First-principles data

cesium manganese fluoride Cs2MnF6 in Fm-3m by PBE+U => calculated maximum bandgap in the neighbourhood of the Fermi energy 3.498 eV, calculated HOMO-LUMO gap 3.498 eV
yttrium bromide YBr in P-3m1, isolated sheet, 3-layer-thick film by vdW-DF => calculated bandgap energy 0.00 eV
CsSeO4 in I41/amd, (001) surface plane, 14.6-Å-thick slab by r²SCAN => density of states within about 0.2 eV of the Fermi energy 1.371 states/eV per atom
aluminum gallium oxide AlGa3O6 in Pm by GGA-PBEsol => average electronic part of the relative permittivity 4.071, n∞ (orientational average) 2.018
WGeSi in I4mm, (110) surface plane, 18.4-Å-thick slab by GGA-PBEsol => mean distance to the closest neighbouring atom 2.578 angstrom, film thickness t from the outermost nuclear positions 16.47 angstrom, minimum interatomic distance 2.481 angstrom
yttrium scandium silicide Y2Sc2Si3 in P-6m2, (11-20) surface plane, 4.7-Å-thick slab by r²SCAN (remark: doubtful: it includes the strain energy of another functional's geometry) => surface energy 1.04 J/m^2
Mo3ReS8, sheet by r²SCAN => density of states within about 0.4 eV of the Fermi energy 0.278 states/eV per atom
RbCsSBr3I3 in R3m by GGA-PBE => hole effective mass mh* harmonically averaged over directions 0.865 mₑ
Na6Cl5Br in C2/m, neutral Na vacancy (next to 1 Br and 5 Cl), 36 atoms per supercell by GGA-PBEsol => mean outward displacement of first-shell atoms from the defect site 0.081 angstrom, maximum host-atom displacement 0.169 angstrom
RuCoSi2 in P21, (100) surface, 4.6 Å film by GGA-PBEsol => E_vac − EF 4.68 eV
manganese arsenide Mn3As2 in C2/m by r²SCAN => magnetization M 1.66 μB per atom; vs experiment: saturation moment per atom 0.1938 μB (magnetometry)
Ge3N4, (0001) film, about 8 Å thick, with As for the outermost N by GGA-PBEsol => ionisation energy 5.55 eV